Simulation summary

When ZnO (P63mc) is measured, the highest zone-centre phonon is 552 cm⁻¹ (the silent B1 mode, at 10 K, by inelastic neutron scattering, on a single crystal). When ZnO ((10-10) in-plane biaxial strain of -3%, no out-of-plane cell relaxation) is calculated with PBEsol+U (remark: without LO-TO splitting), the maximum zone-center phonon frequency (no LO-TO splitting) is 593 cm-1.
We ran MACE-MPA-0 (machine-learned potential) on α-VIr [Cmmm] and found that its lowest optical-branch frequency at the BZ center (negative for an imaginary mode) is 90.21 cm-1.
When ordered In0.75Ga0.25As [P-4m2, No. 115] is calculated with DFT (LDA), the cell volume per atom is 26.5 Å³ per atom.
When ScGa4AlP6 [P3m1, No. 156] is calculated with PET-OMAD-S (machine-learned potential), the cell volume per atom is 21.0 Å³ per atom.